Computed values

hybrid DFT (HSE06) run on platinum monoboride (PtB) in Cmcm finished: average volume per atom = 10.6 Å3/atom; vs measured: PtB (P63/mmc): volume = 9.91 Å³/atom (diffraction)
GFN1-xTB (tight binding) run on Ga5P3AsSb in R3m finished: average volume per atom = 24.0 Å3/atom
PET-MAD-S 1.6 (machine-learned potential) run on Ga3AlN4 in R-3m finished: average volume per atom = 9.1 Å3/atom
PET-OMat-S (machine-learned potential) run on Mg2ZnO3 in Immm finished: average volume per atom = 9.8 Å3/atom